MnSiN2 (space group Pna21) by r2SCAN → maximum site-projected spin moment 3.742 Bohr magnetons
gamma-HMnO2 (space group P21/c), at 8 GPa by WC → maximum site-projected spin moment 3.362 Bohr magnetons
tetragonal Nb1 O4 V1 (space group I-4m2), opposite spins on successive (110) layers by PBEsol → maximum site-projected spin moment 1.112 Bohr magnetons, energy difference E − E_FM (reference initialized as FM) 123.0 meV per V atom
cubic Gd1 Pt1 Sn3 (space group Pm-3m) by PBE+U → maximum site-projected spin moment 6.960 Bohr magnetons
tetragonal Cl1 Fe1 O3 Sr2 (space group P4/nmm), ferromagnetic order by PBEsol → maximum site-projected spin moment 3.495 Bohr magnetons; vs measured: Cl1 Fe1 O3 Sr2 (P4/nmm): ordered moment 3.93 μB (for Fe, at 4 K, by neutron diffraction, on a powder)
monoclinic Hf2 Nb1 O8 Ti1 (space group P2), uniaxially strained by +0.75% along [010] by vdW-DF-cx → maximum site-projected spin moment 0.408 Bohr magnetons
orthorhombic Cr1 K1 O4 Y1 (space group Pbcm) by PBE+U → maximum site-projected spin moment 2.070 Bohr magnetons
cubic SrVO3 (space group Pm-3m), spins alternating (110) planes by PBEsol (remark: doubtful) → maximum site-projected spin moment 0.001 Bohr magnetons